First-principles data

At the hybrid DFT (HSE06) level, Ga2Al2As3Sb in C2, monoclinic (under biaxial strain of -3% in the (001) plane, other dimensions fixed) shows a theoretical bandgap energy of 1.54 eV.
According to GW (G0W0@PBE), LiHgSeI in R3m has a theoretical bandgap energy of 0.66 eV.
At the hybrid DFT (HSE06) level, GaBNP in Pmc2_1, orthorhombic shows a theoretical bandgap energy of 1.38 eV.
According to TASK, Be2Cd3STe4 in Imm2, orthorhombic (pressurized to 6 GPa) has a theoretical bandgap energy of 2.30 eV.
According to HISS+SOC, Hg8S6TeSe in Pm, monoclinic has a theoretical bandgap energy of 0.62 eV.
At the hybrid DFT (HSE06) level, Ag3Cu5 in Cmmm, orthorhombic shows a theoretical bandgap energy of 0.00 eV.
At the DFT (PBEsol) level, CeCuGe in P6_3/mmc, hexagonal shows a theoretical bandgap energy of 0.00 eV.
According to DFT (PBEsol), Ru2PtCuAl4 in C222, orthorhombic has a theoretical bandgap energy of 0.00 eV.
According to DD-r2SCANH, CaLu2SnO6 in R3 has a theoretical bandgap energy of 6.34 eV.
At the DFT (PBEsol) level, SrLaAg2P2 in P-3m1 shows a theoretical bandgap energy of 0.00 eV.
According to hybrid DFT (HSE06), Rb3RhH6 in Fm-3m, cubic (uniaxial ε_[110] = -2.4%, ε⊥ = 0) has a theoretical bandgap energy of 4.64 eV.
At the hybrid DFT (HSE06) level, MgBiAsO4 in Cm, monoclinic shows a theoretical bandgap energy of 3.60 eV.
According to hybrid DFT (HSE06), GeSi3 in R-3m, rhombohedral has a theoretical bandgap energy of 1.08 eV.
According to vdW-DF-cx, Zn4O3S in I-42m (at 12 GPa) has a theoretical bandgap energy of 1.10 eV.
At the HSE06+D3 level, Cl in P2_1/c, monoclinic (pressurized to 3 GPa) shows a theoretical bandgap energy of 4.08 eV.
According to SCAN+rVV10, BeSe in P4/nmm, tetragonal has a theoretical bandgap energy of 3.16 eV. As measured, BeSe (F-43m) has a band gap of 4.0 eV.
At the HISS level, LaCu2Al3 in P6/mmm, hexagonal shows a theoretical bandgap energy of 0.00 eV.
According to HSE06+D3(BJ), Au4H4SeS3 in Cm (-2.4% biaxial strain in the (100) plane, other dimensions held) has a theoretical bandgap energy of 2.06 eV.
According to hybrid DFT (HSE06), MoNi2Al in P4/mmm, tetragonal (strained +1.5% in shear between [110] and [001]) has a theoretical bandgap energy of 0.00 eV.
At the r2SCAN+D3(BJ) level, InAlSe2Te in Cm, monoclinic ((001)-plane biaxial strain: +1.6%) (remark: doubtful: the gap is so narrow that the bands may be crossed or inverted) shows a theoretical bandgap energy of 0.09 eV.
According to r2SCAN+SOC, HfRh2Cu in P4/mmm has a theoretical bandgap energy of 0.00 eV.
At the vdW-DF level, SrIrFeB2 in I-4m2, tetragonal shows a theoretical bandgap energy of 0.00 eV.
At the hybrid DFT (HSE06) level, HfV2O4 in I4_1/amd, tetragonal shows a theoretical bandgap energy of 3.17 eV.
At the DFT (r2SCAN) level, CdZnSi2SbP3 in P1, triclinic (pressurized to 8 GPa) shows a theoretical bandgap energy of 1.09 eV.
According to evGW0@r2SCAN, Sn3SSe5 in R3, rhombohedral has a theoretical bandgap energy of 1.58 eV. In the lab, Sn3SSe5 (alloy, P-3m1) shows an optical gap of 1.41 eV (300 K, piezoreflectance).
At the DD-RSH-CAM level, KHBr2 in C2/c, monoclinic shows a theoretical bandgap energy of 7.63 eV.
At the DD-r2SCANH level, ScAl3N4 in Amm2, orthorhombic shows a theoretical bandgap energy of 4.71 eV.
At the HSE12+SOC level, InCu in Cmcm, orthorhombic shows a theoretical bandgap energy of 0.00 eV.
At the DFT (r2SCAN) level, B2NP in R3m, rhombohedral ((10-10)-plane biaxial strain: +1.5%) shows a theoretical bandgap energy of 0.38 eV.
According to rev-vdW-DF2, CaLa2CSn in P4/mmm, tetragonal has a theoretical bandgap energy of 0.00 eV.
At the DFT (r2SCAN) level, TiSiC2 in P-4m2, tetragonal (-0.5% [110] uniaxial strain) shows a theoretical bandgap energy of 0.81 eV.
According to AM05, BaCuBi in P-6m2, hexagonal has a theoretical bandgap energy of 0.00 eV.